First-principles data

Q: What does MACE-MPA-0 (machine-learned potential) give for cubic Mg$_{6}$SnO$_{8}$ (space group Fm$\bar{3}$m)?
A: The wavenumber of the lowest-lying optical phonon at the Brillouin zone centre (negative if imaginary) is 149.7 cm^-1.

Task: estimate the DFT-r2SCAN result for tetragonal Sc$_{2}$PtAl$_{4}$Ge$_{2}$ (space group I4/mmm).
Answer: a 4.129 Å, cell length c 18.89 Å, density 5.549 g/cm3 and average nearest-neighbour interatomic distance 2.594 Å

Task: estimate the SCAN result for BiSbO4 (space group Cmmm).
Answer: strong-absorption onset (α = 10 μm⁻¹) 2.488 eV, reflectivity at 589 nm 21.92 %, RI at 589 nm 2.761, optical constant k at λ = 589 nm 0.007, RI at 193 nm 2.321 and optical constant k at λ = 193 nm 1.079

Q: What does PET-OMat-S (machine-learned potential) give for GaAl4N2As3 (space group R3m)?
A: The bulk modulus is 83 GPa.

Q: What does PBEsol+SOC give for rhombohedral MnZrF$_{6}$ (space group R$\bar{3}$)?
A: The largest local magnetic moment (spin contribution) is 4.575 μ_B and the largest magnitude of the atomic orbital moment μ$_{L}$ is 0.001 μ_B.

Task: estimate the BEEF-vdW result for tetragonal CoPd$_{2}$Ni$_{9}$ (space group I4/mmm) (I4/mmm atomic arrangement with 56% mixed pairs) (remark: doubtful: it includes the strain energy of another functional's geometry).
Answer: energy relative to the P4/mmm ordering 3.353 meV/atom

Task: estimate the SevenNet-0 (machine-learned potential) result for tetragonal ordered Ni$_{3}$Sn$_{0.25}$Si$_{0.75}$ (space group P4/mmm).
Answer: bulk modulus 190 GPa

Task: estimate the DFT-PBEsol result for orthorhombic NiCuAl$_{2}$ (space group Imm2).
Answer: DOS within ~0.2 eV of E$_{F}$ 0.392 states/eV per atom and average band velocity magnitude at E$_{F}$ 6.508 10⁵ m/s

Q: What does DFT-r2SCAN give for tetragonal Mn$_{8}$Ge (space group I4/mmm) (under biaxial strain of +0.8% in the (001) plane)?
A: The average volume per atom is 10.9 Å³ per atom.

Q: What does DFT-r2SCAN give for orthorhombic Mg$_{2}$NbSb$_{3}$ (space group Cmcm)?
A: The density is 5.683 g/cm3, the average nearest-neighbour interatomic distance is 2.791 Å, the a is 14.05 Å, the b-axis lattice constant is 7.257 Å, the cell length c is 5.810 Å and the mean distance between the niobium site and the 4 closest atoms is 2.789 Å.

Task: estimate the DFT-PBEsol result for Ta2Nb5 (space group I4/mmm) (-2% biaxial strain in the (001) plane).
Answer: calculated electronic band gap 0.00 eV

Task: estimate the HSE06+D3 result for Bi2Si3O9 (space group P63/m).
Answer: a 6.834 Å, cell length c 9.512 Å, density 5.579 g/cm3 and average nearest-neighbour interatomic distance 1.690 Å

Q: What does DFT-HSE06 give for tetragonal Bi$_{2}$O$_{2}$Te (space group I4/mmm)?
A: The a is 3.971 Å, the cell length c is 12.71 Å, the density is 9.568 g/cm3, the average nearest-neighbour interatomic distance is 2.550 Å, the shortest bond length from O to its first coordination sphere is 2.332 Å and the distance from oxygen to the furthest atom in its first coordination sphere is 2.332 Å.
Experimentally, it has a = 3.98, c = 12.7 Å (tetragonal layered).

Q: What does DFT-PBEsol give for orthorhombic PbCdSnTe$_{3}$ (space group Imm2)?
A: The ΔE$_{f}$ is -0.30 eV atom⁻¹.

Q: What does SevenNet-l3i5 (machine-learned potential) give for monoclinic PbTiAs$_{2}$O$_{8}$ (space group C2/m) (under biaxial strain of +4.5% in the (010) plane)?
A: The E(ε) − E(0) is 15.99 meV/atom and the average in-plane stress (σ$_{xx}$ + σ$_{yy}$)/2 (tensile > 0) is 3.671 GPa.

Task: estimate the DFT-HSE06 result for rhombohedral CdZnSSe (space group R3m) (applied [1$\bar{1}$00]–[0001] shear of +2.25%).
Answer: calculated electronic band gap 1.80 eV
Experimentally, Cd0.5Zn0.5S0.5Se0.5 (wurtzite, P63mc) has a band gap of 2.45 eV (film, 300 K, optical transmission).

Q: What does DFT-PBEsol give for HfAu8 (space group I4/mmm)?
A: The average volume per atom is 17.3 Å³ per atom.

Task: estimate the AM05 result for orthorhombic Al$_{3}$In$_{3}$P$_{2}$N$_{3}$Sb (space group Pmm2) (under biaxial strain of +1% in the (100) plane).
Answer: calculated electronic band gap 0.00 eV

Task: estimate the DFT-HSE06 result for SrCaPd2Al4Si2 (space group C2).
Answer: ΔE$_{f}$ -0.63 eV atom⁻¹

Q: What does DFT-r2SCAN give for cubic HgSnBi$_{2}$ (space group Fm$\bar{3}$m) (1.5 GPa) (remark: doubtful)?
A: The DOS within ~0.2 eV of E$_{F}$ is 0.628 states/eV per atom and the average band velocity magnitude at E$_{F}$ is 8.740 10⁵ m/s.

Task: estimate the DFT-r2SCAN result for trigonal ordered Cs$_{0.5}$K$_{2.5}$As (space group P3m1) (same cell size and shape as CsK$_{5}$P$_{2}$).
Answer: VRH shear modulus G 7.56 GPa, aggregate Young's modulus Y (VRH) 19.89 GPa, elastic tensor component C$_{11}$ 31.46 GPa, elastic tensor component C$_{12}$ 15.76 GPa and elastic tensor component C$_{13}$ 8.14 GPa

Q: What does DFT-r2SCAN give for trigonal Cd$_{3}$Be$_{5}$S$_{4}$Se$_{4}$ (space group P3m1)?
A: The calculated electronic band gap is 1.23 eV.

Task: estimate the rev-vdW-DF2 result for hexagonal ordered TiSe$_{1.5}$Te$_{0.5}$ (space group P$\bar{6}$m2) (+2.4% uniaxial deformation along [0001]).
Answer: DOS within ~0.4 eV of E$_{F}$ 0.673 states/eV per atom, E(ε) − E(0) 1.079 meV/atom and σ$_{uniaxial}$ (tensile > 0) 0.758 GPa

Task: estimate the TM result for rhombohedral Y$_{2}$Hf$_{2}$Co$_{3}$ (space group R$\bar{3}$m).
Answer: DOS within ~0.2 eV of E$_{F}$ 0.608 states/eV per atom

Q: What does BEEF-vdW give for orthorhombic Cs$_{3}$SbO$_{4}$ (space group Imm2)?
A: The average volume per atom is 28.4 Å³ per atom.

Task: estimate the DFT-r2SCAN result for a sheet of GeSeTe.
Answer: DOS within ~0.2 eV of E$_{F}$ 0.440 states/eV per atom

Task: estimate the r2SCAN-L result for Zr3NiO (space group Cmcm).
Answer: DOS within ~0.2 eV of E$_{F}$ 0.701 states/eV per atom

Task: estimate the EAM (force field) result for trigonal Au$_{7}$Ag$_{2}$ (space group P$\bar{3}$1m).
Answer: average volume per atom 16.9 Å³ per atom

Task: estimate the DFT-HSE06 result for MoSnSe4 (space group Imm2) (on the lattice of ZrSnSe4).
Answer: net spin moment 0.33 Bohr magnetons per atom

Q: What does DFT-PBEsol give for monoclinic Y$_{4}$Au$_{4}$SiGe$_{3}$ (space group Cm)?
A: The DOS within ~0.4 eV of E$_{F}$ is 0.358 states/eV per atom.

Task: estimate the PET-OMat-S (machine-learned potential) result for orthorhombic ordered Ta$_{0.5}$Nb$_{0.5}$As (space group Imm2) (remark: without LO-TO splitting).
Answer: highest-frequency Γ mode without LO–TO splitting 271 cm^-1

Q: What does DFT-HSE06 give for monoclinic Mo$_{4}$WAl (space group C2/m) (under biaxial strain of -1% in the (001) plane)?
A: The DOS within ~0.2 eV of E$_{F}$ is 0.379 states/eV per atom, the E(ε) − E(0) is 4.748 meV/atom and the average in-plane stress (σ$_{xx}$ + σ$_{yy}$)/2 (tensile > 0) is -5.002 GPa.